DFT results

* CsSb$_{2}$F$_{7}$ (C2/c, no. 15): r²SCAN ρ 4.62 g cm⁻³, energy relative to the most stable decomposition products -9 meV/atom, cohesive energy (E$_{coh}$) 3.85 eV atom⁻¹
* Mn$_{2}$FeAl$_{3}$ (P4/mmm, no. 123): r²SCAN photon-energy span of the hyperbolic band 0.00 eV, C* value in CIELAB colour space 6, L* colour parameter 79, a* (+ red, − green) 0.00, b* 6, minimum ħω_p over polarizations 3.79 eV
* TaBSe (R$\bar{3}$m, no. 166): r²SCAN enthalpy of formation -0.9 eV atom⁻¹
* Bi6O8S (R-3), (0001) surface: r²SCAN valence band maximum below the vacuum level 5.5 eV
* MgZn3Te4 (I-42m): AMSET without the carriers' screening of phonons (r2SCAN's bands fitted to HSE06's, with spin-orbit coupling) AMSET-predicted Seebeck coefficient α at 900 K for 10¹⁹ cm⁻³ electron doping -235 μV K⁻¹, intrinsic electron–polar-phonon scattering rate at 900 K 93.8 per ps, polar optical phonon (POP) fraction of intrinsic electron scattering at 900 K 92 %, AMSET n-type conductivity at 900 K for n = 10¹⁹ cm⁻³ 110 S/cm
* Mn$_{7}$(PO$_{4}$)$_{6}$ (P$\bar{1}$, no. 2), temperature: 300: Boltzmann equation in PET-OMat, on a structure that the potential relaxed and DFT didn't (remark: without scattering by spins) average lattice thermal conductivity at 300 K from the Boltzmann transport equation with a machine-learned potential 1.11 W/(m K), maximum directional lattice thermal conductivity κ$_{lat}$ at T = 300 K (BTE with MLIP force constants) 1.59 W/(m K), lowest principal lattice thermal conductivity (LTC) at 300 K from a phonon BTE calculation with a machine learning potential (MLP) 0.69 W/(m K), ratio of largest to smallest principal lattice thermal conductivity at 300 K from the phonon Boltzmann equation with a machine-learnt potential 2.29, κ$_{L}$,avg (300 K, isotopically pure, BTE, MLIP) 1.11 W/(m K), lattice thermal conductivity κ$_{a}$ at 300 K (Boltzmann transport, ML potential) 1.58 W/(m K)
* Y$_{2}$Cr$_{2}$O$_{7}$ (I4$_{1}$/a, no. 88): r2SCAN+U computed E$_{g}$ 0.4 eV
* NaRhO2 (P63/mmc): HSE06 computed E$_{g}$^dir 3.21 eV, computed SOC-corrected band gap 3.08 eV [experiment: NaRhO2 (R-3m): band gap 1.8 eV (298 K, UV-vis diffuse reflectance)]